First-principles data

r2SCAN predicts that tetragonal LaRhAs in I4$_1$md (+3% uniaxial strain along [110]) has a volume of 22.3 Å³ per atom. In the lab, unstrained LaRhAs (I41md) shows a volume of 21.84 Å³/atom (diffraction). PBEsol gives RhCu3 in Cmme (at 2 GPa) a volume of 12.2 Å³ per atom. SevenNet-l3i5 (machine-learned potential) predicts that Hf2Ta2NbC5 in R-3m has a volume of 11.8 Å³ per atom. PBEsol gives Pb3ZrTi2O9 in Pmm2 (-0.5% biaxial strain in the (001) plane) a volume of 13.3 Å³ per atom. LDA predicts that orthorhombic nickel monosilicide (NiSi) in Pmmn (+1.2% biaxial strain in the (010) plane) has a volume of 11.1 Å³ per atom. Experiment gives unstrained NiSi (Pnma) a volume of 12.15 Å³/atom (diffraction). vdW-DF-C09 predicts that orthorhombic Nb$_3$MoS$_8$ in Pmm2 (+1% uniaxial strain along [001]) has a volume of 18.6 Å³ per atom. PBE predicts that orthorhombic RuIr$_2$TaO$_8$ in Cmm2 has a volume of 11.2 Å³ per atom. PET-OMAD-S+D3(BJ) (machine-learned potential) gives trigonal ordered In$_{0.5}$Ga$_{0.5}$Sb in P3m1 (-1.5% uniaxial strain along [0001]) a volume of 30.2 Å³ per atom.